Computed values

MoO3 (molybdenum trioxide) (Cmcm, no. 63)
functional: rev-vdW-DF2
lattice constant a: 3.768 Å
lattice constant c: 3.747 Å
density: 4.697 g/cm³
mean distance to the nearest neighbour: 1.802 Å
shortest distance from Mo to another atom: 1.679 Å
expt.: MoO3 (Pnma): density = 4.7 g/cm³ (298 K)

RbF (rubidium fluoride) (P63/mmc, no. 194)
functional: DFT (PBE)
remark: without LO-TO splitting
top optical phonon: 166 cm-1
expt.: RbF (Fm-3m): highest zone-centre phonon = 156 cm⁻¹ (far-infrared reflection)

ScGaO3 (R3c, no. 161)
functional: DFT (PBE)
lowest optical phonon at the zone centre (negative if imaginary): 156.3 cm⁻¹

wurtzite GaP (P63mc)
functional: RPBE
volume: 21.7 Å³/atom
expt.: GaP (F-43m): volume = 20.24 Å³/atom (diffraction)

wurtzite mercury telluride (P63mc, no. 186), +1.5% equibiaxial strain in (11-20), other strain components zero
functional: DFT-LDA
mean distance to the nearest neighbour: 2.820 Å
shortest distance from Hg to its first shell of neighbours: 2.820 Å
longest distance from Hg to its first shell of neighbours: 2.832 Å

Mn9B2Ge4 (I-42m, no. 121)
functional: DFT (PBE)
net moment: 0.77 μB/atom

NiHgF3 (Pm-3m, no. 221), ferromagnetic order
functional: DFT-LDA
net moment: 0.37 μB/atom

Ba2PbSnO6 (Fm-3m, no. 225)
functional: DFT (PBE)
bulk modulus: 113 GPa